First-principles data

Formula & Space group & Case & Functional & Remark & ε$_{s}$ & experimental value \\
\hline
Cs5HBrF3 & Cm, no. 8 & - & r²SCAN & - & 9.7 & - \\
Cs3KTe2 & P-4m2 & - & PBEsol & - & 6.6 & - \\
LiCdInSe$_{3}$ & Cm, no. 8 & ε$_{biax}$ = -1.2% in the (001) plane & r²SCAN & - & 9.0 & - \\
beta′-MoO$_{3}$ & P2$_{1}$/c, no. 14 & - & r²SCAN & - & 176.9 & MoO3 (Pnma): static permittivity = 17 (at 1 kHz) \\
YInSTe & R3m, no. 160 & - & PBEsol & - & 24.8 & - \\
ScAgSeTe & R$\bar{3}$m, no. 166 & at p = 1 GPa & r²SCAN & - & 24.5 & - \\
orthorhombic perovskite YInO$_{3}$ & - & - & r²SCAN & - & 35.3 & YInO3 (P63cm): static permittivity = 10 (295 K, impedance spectroscopy) \\
TiO$_{2}$(B) & - & [001] axis strained uniaxially by +1% & PBEsol & - & 31.2 & unstrained TiO2 (rutile, P42/mnm): static permittivity = 104 (ceramic, microwave frequency) \\
Mg$_{3}$ZnCl$_{8}$ & C2, no. 5 & - & PBEsol & - & 4.3 & - \\
Ag4TeS7 & P1 & - & PBEsol & doubtful & 13.5 & - \\
Cd$_{2}$Zn$_{2}$S$_{3}$Se & Cmm2, no. 35 & - & r²SCAN & - & 9.2 & - \\
CuAgB$_{2}$S$_{2}$Se$_{2}$ & C2, no. 5 & - & r²SCAN & - & 9.9 & - \\
Ba$_{2}$InO$_{3}$Br & P4/nmm, no. 129 & - & PBEsol & - & 27.4 & - \\
SbVO$_{4}$ & C2, no. 5 & - & PBEsol & doubtful: two programs disagree under PBEsol & 17.6 & - \\
SnSbO$_{2}$I & I4mm, no. 107 & - & PBEsol & - & 66.1 & - \\
Na4AuIBrCl & P2/m & - & r²SCAN & - & 7.2 & - \\
Mg2BeHgZn2Te6 & C2 & - & r²SCAN & - & 10.6 & - \\
Al3As2Sb & I-4m2 & - & PBEsol & doubtful & 12.5 & - \\
Ga$_{4}$CN$_{2}$O & I$\bar{4}$2m, no. 121 & at the lattice parameters of Al$_{4}$CN$_{2}$O & PBEsol & - & 10.6 & - \\
Hf3TiO8 & C2/m & -2.4% biaxial strain in the (001) plane, other dimensions held & PBEsol & - & 44.0 & - \\
CdSiP2 & I-42d & +3.6% uniaxial strain along [110], other dimensions held & PBEsol & doubtful & 14.0 & - \\
BeHgS2 & Cm & +1.5% biaxial strain in the (001) plane, other dimensions held & PBEsol & doubtful & 14.5 & - \\
MgZrN$_{2}$ & R$\bar{3}$m, no. 166 & at p = 5 GPa & PBEsol & - & 43.1 & - \\
BeO$_{2}$ & Pa$\bar{3}$, no. 205 & ε$_{biax}$ = +1% in the (001) plane & r2SCAN+D3(BJ)-ATM & - & 16.2 & - \\
LiZrPdGa & F-43m & - & PBEsol & doubtful & 27.1 & - \\
CaSnN2 & I-42d & - & r²SCAN & - & 13.3 & - \\
Ba$_{5}$P$_{4}$ & Cmce, no. 64 & - & r²SCAN & - & 23.7 & - \\
Ba$_{2}$WO$_{5}$ & Pnma, no. 62 & [001] axis strained uniaxially by +1% & r²SCAN & - & 105.1 & - \\
Mg$_{4}$SnGeO$_{8}$ & F$\bar{4}$3m, no. 216 & - & r²SCAN & - & 8.9 & - \\
NaAgF4 & I4/mcm & - & PBEsol & - & 5.6 & - \\
CuNbO$_{3}$ & C2/m, no. 12 & ε$_{biax}$ = +3% in the (100) plane & PBEsol & doubtful & 18.2 & - \\
K4SSe & R-3m & - & PBEsol & - & 6.2 & - \\